formula	space group	system	experiment	functional	remark	result
ZrMoSeSTe2	P3m1	-	-	PBEsol+SOC	-	DOS near EF (about ±0.2 eV) 0.513 states/eV per atom
GeZn2PSb	P4mm	-	-	PET-OMat-S (machine-learned potential)	-	volume 22.5 Å³/atom
HfSnO4	P-4m2	-	-	DFT-PBEsol	-	cell parameter a 3.558 Å; c 5.299 Å; mass density 8.939 g/cm³; average nearest-neighbor distance ⟨dNN⟩ 2.038 Å; shortest Sn nearest-neighbor distance 2.047 Å
zinc-blende ZnS	F-43m	-1% biaxial strain in the (111) plane	-	DFT-PBE	-	ΔE vs. the undeformed cell 2.095 meV per atom; avg. in-plane stress (+ = tension) -1.521 GPa
InGaSb2	P3m1	-	-	DFT-PBEsol	-	cell parameter a 4.452 Å; c 7.359 Å; mass density 5.628 g/cm³; average nearest-neighbor distance ⟨dNN⟩ 2.698 Å
Hf2ZrCN2	P3m1	-	-	TPSS	doubtful: it includes the strain energy of another functional's geometry	formation energy per atom -1.64 eV atom⁻¹
BaHfO2S	P4/mmm	-	-	GW (G0W0@PBEsol)	-	computed Eg 3.17 eV
beta-silicon nitride	-	+3% uniaxial strain along [11-20]	unstrained Si3N4 (P63/m): volume 10.40 Å³/atom (295 K, diffraction)	PET-MAD-S 1.6 (machine-learned potential)	-	volume 10.5 Å³/atom
Ba3Ge2	P4_32_12	-	-	PET-OMAD-S (machine-learned potential)	-	bulk modulus B0 30 GPa
ordered Al0.75In0.25N	Cm	-1.5% uniaxial strain along [010]	-	mBJ	-	effective mass of electrons 0.30 m₀
Mn3RhN	Pm-3m	+3.6% biaxial strain in the (001) plane, other dimensions held	-	DFT-PBE	doubtful	DOS near EF (about ±0.2 eV) 1.446 states/eV per atom
ordered Zr0.25Ti0.75Si	Pmm2	-	-	DFT-PBE	-	DOS near EF (about ±0.2 eV) 0.482 states/eV per atom
AgCuIn	P3m1	-	-	DFT (LDA)	-	volume 16.0 Å³/atom
TiMoN2	P63/mmc	at 16 GPa	-	DFT (LDA)	-	DOS near EF (about ±0.2 eV) 0.582 states/eV per atom
Ga3P2Sb	P3m1	-	-	DFT-PBE	-	cell parameter a 4.059 Å; c 9.972 Å; mass density 4.586 g/cm³; average nearest-neighbor distance ⟨dNN⟩ 2.426 Å
InGa2AlSe6	R3	-	-	optB86b-vdW	doubtful	DOS near EF (about ±0.2 eV) 0.013 states/eV per atom
WC-type niobium nitride	-	-1.6% biaxial strain in the (0001) plane	-	MACE-MPA-0 (machine-learned potential)	-	lowest zone-centre optic mode frequency (negative when imaginary) 533.9 cm⁻¹
GaAl6NAs6	Cm	-	-	PET-MAD-S 1.6 (machine-learned potential)	-	lowest zone-centre optic mode frequency (negative when imaginary) 63.10 cm⁻¹
YSc2In3N6	Cm	-	-	DFT-PBEsol	-	volume 12.3 Å³/atom
Li2TaNbO6	C2/m	-	-	HSE06@PBE	-	computed Eg 5.75 eV
ordered Mg0.5Cd0.5GeP2	I-4	-	-	DFT-PBEsol	doubtful	effective mass of electrons 0.18 m₀
Au2CuSn3	C2/m	-	-	DFT-PBEsol	doubtful: it includes the strain energy of another functional's geometry	formation energy per atom -0.17 eV atom⁻¹
HfGeSi2O8	I-4m2	on the lattice of HfSnSi2O8	-	DFT-PBE	-	effective mass of electrons 0.33 m₀
ordered AlAs0.5Sb0.5	Pmn2_1	-	-	GW (G0W0@PBE)	-	computed Eg 1.31 eV
Al3P2As	P3m1	-1.2% uniaxial strain along [0001]	-	DFT-PBE	-	ΔE vs. the undeformed cell 1.353 meV per atom; uniaxial tensile stress (negative in compression) -1.664 GPa
LuTaO4 (lutetium tantalate)	Cmmm	on the lattice of ScTaO4	-	DFT-PBEsol	-	average nearest-neighbor distance ⟨dNN⟩ 1.978 Å; Lu-site bond length averaged over the 6 nearest neighbours 2.120 Å
KLaTi2O6	P4/mmm	-3% biaxial strain in the (100) plane	-	DFT (LDA)	-	ΔE vs. the undeformed cell 31.60 meV per atom; avg. in-plane stress (+ = tension) -15.31 GPa
KScNb2O6	P4/mmm	-	-	DFT-PBE	-	volume 12.8 Å³/atom
Cs2MnS2	Ibam	-2% uniaxial strain along [001]	unstrained Cs2MnS2 (Ibam): volume 33.54 Å³/atom (diffraction)	DFT-PBE	-	volume 33.7 Å³/atom
GaFeO3	R-3	-1.5% uniaxial strain along [1-100]	-	PET-OMat-S (machine-learned potential)	-	volume 10.3 Å³/atom
ordered W0.25Mo0.75S2	P-6m2	+0.5% biaxial strain in the (0001) plane	-	optB88-vdW	-	effective mass of electrons 0.63 m₀
Y2CuGa8	P4/mmm	-	-	PET-OMat-S (machine-learned potential)	-	stiffness matrix element C44 35.99 GPa; Poisson's ratio (Hill) 0.284; polycrystalline P-wave velocity 4.143 km/s; polycrystalline shear wave velocity 2.274 km/s; Debye temperature derived from elastic moduli 283.0 K